First-principles data

Within MACE-MPA-0+D3(BJ) (machine-learned potential), tetragonal Y₂O₂BrI (space group P4mm) (remark: doubtful: it relaxed to a cell whose proportions differ from the given one's by over 8%) is found to have a bulk modulus B of 56 GPa.
monoclinic MgCdZn₂Te₃Se (space group Cm) was studied in PET-OMAD-S (machine-learned potential), where its bulk modulus B equals 45 GPa.
Within DFT-r2SCAN, cubic V₆GaSb (space group Pm3̄) (same cell size and shape as V₆SnSb) is found to have a DOS within ~0.2 eV of EF of 1.494 states/eV per atom.
As measured, AlF3 (R-3c) has a refractive index of 1.385. AlF3 (space group Pm-3m) was studied in G0W0+BSE (remark: doubtful: the result may have an error that comes from the set-up or the analysis), where its RI at 589 nm (incl. excitons) equals 1.345.
Within DFT-r2SCAN, Ag2Al2STeSe2 (space group C2) (-1% biaxial strain in the (001) plane) is found to have a static εr of 9.
Within HISS, triclinic LiC₂HO₂ (space group P1̄) (+1.5% [100] uniaxial strain) is found to have a computed band gap of 5.2 eV.
tetragonal SO₂ (space group P4₂/mbc) was studied in GLLB-SC, where its computed band gap equals 6.7 eV.
Within DFT-PBEsol, tetragonal AlB₂N₂P (space group I4̄m2) (+1.5% [110] uniaxial strain) (remark: without LO-TO splitting) is found to have a top zone-centre optical mode of 929 cm^-1.
hexagonal Ag₅Pd (space group P6̄2m) was studied in HSEsol, where its DOS within ~0.2 eV of EF equals 0.269 states/eV per atom.
Within DFT-PBEsol, tetragonal Mg₄LaCd (space group P4/mmm) (remark: without LO-TO splitting) is found to have a top zone-centre optical mode of 233 cm^-1.
ZnGe (space group C2/m) was studied in DFT-r2SCAN (remark: doubtful: it relaxed to a cell whose proportions differ from the given one's by over 8%), where its computed band gap equals 0.0 eV.
As measured, Cu2CdSiS4 (Pmn21) has a volume of 19.24 Å³/atom (diffraction). Cu2CdSiS4 (space group I-42m) was studied in DFT-PBEsol, where its average volume per atom equals 19 Å³ per atom.
trigonal SrMgAu₂Ga₂ (space group P3̄m1) was studied in PET-OMAD-S (machine-learned potential) (remark: without LO-TO splitting), where its top zone-centre optical mode equals 222 cm^-1.
Within DD-RSH-CAM, rhombohedral K₄ZnSb₂ (space group R3̄m) is found to have a computed band gap of 1.9 eV.
Within DFT-HSE06, NiAsS4 (space group C2/m) is found to have a DOS within ~0.2 eV of EF of 0.386 states/eV per atom.
monoclinic Fe₂CoNi₅ (space group P2/m) was studied in PET-OMat-S (machine-learned potential), where its isotropic aggregate VS equals 3.200 km/s and its elastic Debye temperature θD equals 477.7 K.